{"formula": "CoMoNi₂", "sg": "F4̄3m, No. 216", "xc": "EAM (force field)", "remark": "without LO-TO splitting", "highest optical phonon frequency at Γ [cm⁻¹]": 253}
{"formula": "YNbN2S", "sg": "P-6m2", "case": "+1% uniaxial strain along [0001]", "xc": "MACE-MPA-0 (machine-learned potential)", "remark": "without LO-TO splitting", "highest optical phonon frequency at Γ [cm⁻¹]": 676}
{"formula": "β1-Ni₃Si", "xc": "PET-OMat-S (machine-learned potential)", "remark": "without LO-TO splitting", "highest optical phonon frequency at Γ [cm⁻¹]": 319}
{"formula": "fluorite F₂Mg", "sg": "Fm3̄m, No. 225", "xc": "GGA-PBE", "remark": "without LO-TO splitting", "highest optical phonon frequency at Γ [cm⁻¹]": 385, "experiment": "F2Mg (rutile, P42/mnm): highest zone-centre phonon = 511.2 cm⁻¹ (single crystal, 300 K, Raman spectroscopy)"}
{"formula": "AuCuSb₂", "sg": "Cmmm, No. 65", "xc": "LDA", "remark": "without LO-TO splitting", "highest optical phonon frequency at Γ [cm⁻¹]": 168}
{"formula": "AsSbSeTe₂", "sg": "Cm, No. 8", "xc": "PET-OMat-S (machine-learned potential)", "remark": "doubtful: it relaxed to a cell whose proportions differ from the given one's by over 8%; without LO-TO splitting", "highest optical phonon frequency at Γ [cm⁻¹]": 210}
{"formula": "Al2AsSb", "sg": "P3m1", "xc": "GGA-PBEsol", "remark": "without LO-TO splitting", "highest optical phonon frequency at Γ [cm⁻¹]": 354}
{"formula": "SnSiGe2", "sg": "I-42d", "xc": "PET-MAD-S 1.6 (machine-learned potential)", "remark": "without LO-TO splitting", "highest optical phonon frequency at Γ [cm⁻¹]": 382}
{"formula": "Ge₃O₈Zn₅", "sg": "Pm, No. 6", "xc": "MACE-MPA-0+D3(BJ) (machine-learned potential)", "remark": "without LO-TO splitting", "highest optical phonon frequency at Γ [cm⁻¹]": 628}
{"formula": "IRbSe₄", "sg": "F4̄3m, No. 216", "xc": "MACE-MPA-0 (machine-learned potential)", "remark": "without LO-TO splitting", "highest optical phonon frequency at Γ [cm⁻¹]": 245}
{"formula": "AlAuTe₂", "sg": "P3m1, No. 156", "xc": "SevenNet-0 (machine-learned potential)", "remark": "without LO-TO splitting", "highest optical phonon frequency at Γ [cm⁻¹]": 307}
{"formula": "MoSi₆W₂", "sg": "C222, No. 21", "case": "(100) in-plane biaxial strain of +1.6%", "xc": "GGA-PBE", "remark": "without LO-TO splitting", "highest optical phonon frequency at Γ [cm⁻¹]": 394}